Simulation summary

Y5Al3C4 (P4/mbm) by DFT-r2SCAN → cell volume per atom 17.4 Å^3/atom
LaSSe (P21/c) by r2SCAN+rVV10 → cell volume per atom 24.3 Å^3/atom
Sn5O6 (P21/c) by r2SCAN+rVV10 → cell volume per atom 17.3 Å^3/atom
FeO32Y15 (Cm) by PBE0 → cell volume per atom 12.6 Å^3/atom
copper disulphide (Pnnm) by DFT-r2SCAN → cell volume per atom 16.4 Å^3/atom; vs measured: CuS2 (P21): volume = 15.46 Å³/atom (293 K, diffraction)
AlGa3O6 (P-1) by DFT-HSE06 → cell volume per atom 10.2 Å^3/atom
Au3BaSi2 (Pnma) by DFT-r2SCAN → cell volume per atom 22.3 Å^3/atom
Sc7GeS5 (Cmcm) by DFT-r2SCAN → cell volume per atom 18.6 Å^3/atom
Ge7MoO32Zr8 (I-4) by DFT-r2SCAN → cell volume per atom 10.6 Å^3/atom
AgS2Y4 (I4/mmm) by DFT-r2SCAN → cell volume per atom 24.4 Å^3/atom
Ga6Hf3V2 (Pmmn) by DFT-r2SCAN → cell volume per atom 16.7 Å^3/atom
Al31Bi16PdSb16 (C2) by r2SCAN+rVV10 → cell volume per atom 30.4 Å^3/atom
CsW2O6 (Fd-3m) by DFT-PBEsol → cell volume per atom 15.3 Å^3/atom
anticotunnite dimagnesium silicide by DFT-r2SCAN → cell volume per atom 19.4 Å^3/atom; vs measured: Mg2Si (Fm-3m): volume = 21.34 Å³/atom (diffraction)
monoclinic tungstia (P21/c) by r2SCAN+rVV10 → cell volume per atom 12.8 Å^3/atom; vs measured: volume = 13.22 Å³/atom (diffraction)
AgCaSr2 (Pnma) by DFT-r2SCAN → cell volume per atom 40.2 Å^3/atom
CaLa5S8 (I-4) by DFT-r2SCAN → cell volume per atom 23.8 Å^3/atom
TlAsS2 (P21/c) by r2SCAN+rVV10 → cell volume per atom 25.8 Å^3/atom; vs measured: volume = 25.61 Å³/atom (diffraction)
RbTlSe3 (P21/c) by DFT-r2SCAN → cell volume per atom 36.6 Å^3/atom
AsHgSb (P3m1) by r2SCAN+rVV10 → cell volume per atom 25.7 Å^3/atom
BiMnZn (P21/m) by DFT-r2SCAN → cell volume per atom 20.6 Å^3/atom
Au2Mg5 (Ibam) by DFT-r2SCAN → cell volume per atom 19.4 Å^3/atom
BMo4Zr9 (P63/mmc) by DFT-r2SCAN → cell volume per atom 19.8 Å^3/atom
FTi16 (P-3m1), no spin by DFT-r2SCAN → cell volume per atom 16.6 Å^3/atom